Calculated properties

When YF3 (Pnma) is measured, the refractive index is 1.46 (at 2500 nm) and the electronic permittivity is 2.397 (along b, 295 K, polarized infrared reflectance). Within r²SCAN shifted to the HSE06 gap, YF3 [P-3c1, no. 165] is found to have a refractive index at long wavelengths of 1.59, an electronic permittivity of 2.52, a refractive index at 589 nm of 1.60, a birefringence at long wavelengths of 0.008, a birefringence at 589 nm of 0.009 and a Abbe number of 99.
Within r²SCAN shifted to the HSE06 gap, SrGa2(SeO3)4 [P-1, no. 2] is found to have a refractive index at long wavelengths of 1.86, an electronic permittivity of 3.46, a refractive index at 589 nm of 1.89, a birefringence at long wavelengths of 0.121, a birefringence at 589 nm of 0.130 and a Abbe number of 40.
BaCr(AsO4)2 [C2/m] was studied in r²SCAN+U shifted to the HSE06 gap, where its refractive index at long wavelengths equals 1.93, its electronic permittivity equals 3.73, its refractive index at 589 nm equals 2.04, its birefringence at long wavelengths equals 0.179, its birefringence at 589 nm equals 0.314 and its onset of direct absorption at 1 per μm equals 2.75 eV.
Within r²SCAN+rVV10 shifted to the HSE06 gap, Ca3PdSb2 [Pnma, no. 62] is found to have a refractive index at long wavelengths of 3.50, an electronic permittivity of 12.3, a refractive index at 589 nm of 3.75, a birefringence at long wavelengths of 0.104, a birefringence at 589 nm of 0.499 and an onset of direct absorption at 1 per μm of 0.85 eV.